We ran revTPSS on monoclinic C$_2$Hf$_3$N [#12] and found that its average DOS within approximately ±0.4 eV of the Fermi level is 0.189 states/eV per atom.
We ran DFT-r2SCAN on ZrTi3Si4 [Cmc21] and found that its volume is 15.5 Å³ per atom.
We ran DFT-r2SCAN on tetragonal AlCo$_2$Ti [#123] (uniaxial strain ε = -1.5% along [001]) and found that its volume is 12.2 Å³ per atom.
When B2 RuTi [#221] (under 4 GPa) is calculated with SevenNet-l3i5 (machine-learned potential), the volume is 14.4 Å³ per atom. Experimentally, RuTi (Pm-3m) at ambient pressure has a volume of 14.42 Å³/atom (diffraction).
When monoclinic CdMnTe$_2$ [#12] is calculated with DFT-PBE, the volume is 26.4 Å³ per atom.
When orthorhombic AlAsIn$_2$Sb$_2$ [#44] (under 4.5 GPa) is calculated with HSE06@PBE, the calculated lowest direct band-gap energy E$_{dir}$ is 0.963 eV.
We ran DFT-r2SCAN on cubic Fe$_2$HgS$_4$ [#227] and found that its average DOS within approximately ±0.4 eV of the Fermi level is 0.607 states/eV per atom, its spin polarization ratio near the Fermi energy is -93.32 % and its largest single-site spin moment (m$_{max}$) is 1.048 μ_B.
When NaInO2 [R-3m] is calculated with DFT-PBEsol, the calculated lowest direct band-gap energy E$_{dir}$ is 0.902 eV. As measured, NaInO2 (rhombohedral delafossite, R-3m) has a band gap of 3.9 eV (powder, diffuse reflectance spectroscopy).
We ran DFT-PBE on GaAl3N4 [P-43m] and found that its electron effective mass is 0.36 m0.
We ran SCAN on hexagonal rhenium ditelluride [#194] and found that its average DOS within approximately ±0.2 eV of the Fermi level is 0.778 states/eV per atom.
When tetragonal KLiO [#139] is calculated with DFT-PBEsol, the isotropic shear modulus μ (Hill approximation) is 9.85 GPa, the Young's modulus (Voigt–Reuss–Hill average) is 26.64 GPa, the stiffness matrix element C11 is 44.46 GPa, the stiffness matrix element C12 is 26.58 GPa and the stiffness matrix element C13 is 17.79 GPa.
We ran PET-OMat-S (machine-learned potential) on tetragonal O$_6$Sr$_2$VZr [#123] and found that its minimum optical phonon frequency ω$_{min}$ at the Γ point (imaginary modes negative) is -282.1 cm-1.
We ran rev-vdW-DF2 on monoclinic Se$_3$Te$_5$Zr$_4$ [#6] and found that its mean distance between the zirconium site and the 6 closest atoms is 2.845 Å.
When beta-silicon nitride (-1.5% biaxial strain parallel to (0001)) is calculated with PBE+D3, the energy relative to the unstrained structure is 8.171 meV per atom and the average of the two in-plane principal stresses (tension taken as positive) is -8.396 GPa.
We ran DFT-r2SCAN on Cd1 Ni1 Sb3 [#107] (in the unit cell of PtCdSb3) (remark: doubtful) and found that its average DOS within approximately ±0.2 eV of the Fermi level is 0.562 states/eV per atom.
When tetragonal Al$_2$CuNi [#99] is calculated with BLYP, the formation energy per atom is -0.35 eV atom⁻¹.
We ran DFT-PBEsol on Hf3Si3N8 [P-6] and found that its volume is 13.4 Å³ per atom.
When cubic silver oxide (+0.8% biaxial strain parallel to (001)) is calculated with DFT-PBEsol, the energy relative to the unstrained structure is 0.013 meV per atom and the average of the two in-plane principal stresses (tension taken as positive) is 0.033 GPa.
We ran GW (G₀W₀@PBE) on ZrSiC2 [P63mc] (-1% biaxial strain in the (0001) plane) and found that its calculated lowest direct band-gap energy E$_{dir}$ is 1.131 eV.
When an isolated sheet of O$_2$PbSn (uniaxial strain of -0.75% parallel to the shortest primitive vector) is calculated with DFT-PBEsol, the energy relative to the unstrained structure is -0.024 meV per atom and the σ$_{2D}$ (uniaxial, tensile positive) is 0.016 N/m.
We ran DFT-PBE on rhombohedral Al$_6$InN$_8$Sc [#166] and found that its volume is 9.4 Å³ per atom.
We ran PET-MAD-S 1.6 (machine-learned potential) on an isolated sheet of molybdenum disulfide (biaxial strain ε$_∥$ = +3%) and found that its minimum optical phonon frequency ω$_{min}$ at the Γ point (imaginary modes negative) is 252.1 cm-1.
We ran MACE-MPA-0 (machine-learned potential) on rhombohedral O$_3$RuTi [#161] (uniaxial strain ε = +1% along [0001]) and found that its energy relative to the unstrained structure is 0.492 meV per atom and its uniaxial stress (+ tensile, − compressive) is 1.456 GPa.
When cubic lead zirconate is calculated with PBE0, the calculated electronic band gap is 4.15 eV.